DFT results

monoclinic Ag₃Cd₂AsO₆ [C2/m] was studied in MACE-MPA-0 (machine-learned potential) (remark: without LO-TO splitting), where its highest optical phonon frequency at Γ equals 582 1/cm.

Within MACE-MPA-0 (machine-learned potential), rhombohedral ordered In₀.₈Ga₀.₂As [R3̄m] (remark: without LO-TO splitting) is found to have a highest optical phonon frequency at Γ of 133 1/cm. Experiment gives In0.8Ga0.2As (alloy, F-43m) a highest zone-centre phonon of 250 cm⁻¹ (far-infrared reflectivity).

tetragonal Ta₂P [I4/mcm] was studied in PET-MAD-S 1.6 (machine-learned potential) (remark: without LO-TO splitting), where its highest optical phonon frequency at Γ equals 387 1/cm.

Within rev-vdW-DF2, CuO2 [R-3m] (remark: without LO-TO splitting) is found to have a highest optical phonon frequency at Γ of 475 1/cm.

PdAuSb4 [P4/mmm] was studied in DFT (PBEsol) (remark: without LO-TO splitting), where its highest optical phonon frequency at Γ equals 147 1/cm.

orthorhombic Sc₃In₅ [Cmmm] was studied in MACE-MPA-0 (machine-learned potential) (remark: without LO-TO splitting), where its highest optical phonon frequency at Γ equals 190 1/cm.

Within DFT (PBEsol), orthorhombic PbGe₂Si₅ [Pmm2] (remark: without LO-TO splitting) is found to have a highest optical phonon frequency at Γ of 457 1/cm.

tetragonal Sr₄CuAuSb₂ [P4/mmm] was studied in DFT (PBEsol) (remark: without LO-TO splitting), where its highest optical phonon frequency at Γ equals 147 1/cm.

Within PET-OMat-S (machine-learned potential), monoclinic Au₂Ag₂Sn [C2/c] (remark: without LO-TO splitting) is found to have a highest optical phonon frequency at Γ of 140 1/cm.

Within SevenNet-l3i5 (machine-learned potential), tetragonal LuAgOSe [P4/nmm] (remark: without LO-TO splitting) is found to have a highest optical phonon frequency at Γ of 497 1/cm.

orthorhombic Sr₂IrPtGa₄ [Amm2] was studied in PET-MAD-S 1.6 (machine-learned potential) (remark: without LO-TO splitting), where its highest optical phonon frequency at Γ equals 201 1/cm.

hexagonal CeTeF [P6₃/mmc] was studied in SevenNet-l3i5 (machine-learned potential) (remark: without LO-TO splitting), where its highest optical phonon frequency at Γ equals 211 1/cm.

Within r2SCAN meta-GGA, tetragonal ordered NbW₀.₂Mo₀.₈ [P4/mmm] (remark: without LO-TO splitting) is found to have a highest optical phonon frequency at Γ of 261 1/cm.

monoclinic CaPdGa [P2₁/c] was studied in MACE-MPA-0 (machine-learned potential) (remark: without LO-TO splitting), where its highest optical phonon frequency at Γ equals 205 1/cm.

rhombohedral ordered Ba₀.₅Sr₀.₅Zn [R3m] was studied in WC (remark: without LO-TO splitting), where its highest optical phonon frequency at Γ equals 178 1/cm.

Within MACE-MPA-0 (machine-learned potential), trigonal SbB₇P₆As₂ [P3m1] (remark: without LO-TO splitting) is found to have a highest optical phonon frequency at Γ of 565 1/cm.